First-principles data

We ran r2SCAN on rock-salt ScN [Fm-3m] (-2.4% biaxial strain in the (001) plane) and found that its calculated E$_{g}$ (direct) is 1.153 eV. Experiment gives unstrained ScN (rock-salt, Fm-3m) a smallest direct gap of 2.1 eV.
When 2H delafossite copper indium oxide is calculated with HSE06, the calculated band gap is 1.70 eV.
When wurtzite ZnS [P63mc] (at 10 GPa) is calculated with LDA, the m$_{e}$* is 0.19 m₀. Experiment gives ZnS (P63mc) at ambient pressure an electron mass of 0.28 m_e (experimental value quoted from Madelung's 1992 compilation).
We ran PBEsol on Al$_{6}$PN$_{5}$ [#157] and found that its birefringence Δn (n$_{e}$ − n$_{o}$) is 0.087.
When Ta [Im-3m] (at 8 GPa) is calculated with PBEsol, the V/N is 17.1 A^3/atom. In the lab, Ta (Im-3m) at ambient pressure shows a volume of 18.06 Å³/atom (diffraction).
When ZrMoC [#109] (cell parameters taken from TiMoC) is calculated with PBEsol, the phonon-induced electrical resistivity parallel to the basal plane at 300 K is 62.47 micro-ohm cm, the ρ$_{c}$ (phonon-limited, 300 K) is 121.4 micro-ohm cm, the λ$_{ep}$ is 0.673 and the electron mean free path λ (300 K) is 2.393 nm.
We ran GFN1-xTB (tight binding) on zinc-blende SiGe [#216] (biaxial ε$_{∥}$ = -0.8%, (001) plane) and found that its V/N is 23.0 A^3/atom.
When gamma-VH2 [Fm-3m] (-0.5% biaxial strain in the (001) plane) is calculated with r2SCAN, the V/N is 6.1 A^3/atom. In experiments on unstrained VH2 (Fm-3m), the volume is 6.49 Å³/atom (diffraction).
When defect chalcopyrite cadmium thiogallate (at p = 3 GPa) is calculated with LDA, the directionally averaged hole effective mass (harmonic mean) is 0.378 m₀. Measurements on CdGa2S4 (I-4) at ambient pressure find a hole mass of 0.59 m_e (single crystal, 10 K, analysis of measured exciton spectra).
We ran PET-OMAD-S (machine-learned potential) on half-Heusler LuNiSb (remark: without LO-TO splitting) and found that its highest phonon wavenumber at q = 0 (without LO–TO splitting) is 184 cm⁻¹.
We ran rev-vdW-DF2 on KLiTe [#129] (at p = 2 GPa) and found that its m$_{e}$* is 0.25 m₀.
When half-Heusler ZrCoSb is calculated with PBEsol (remark: without LO-TO splitting), the highest phonon wavenumber at q = 0 (without LO–TO splitting) is 238 cm⁻¹.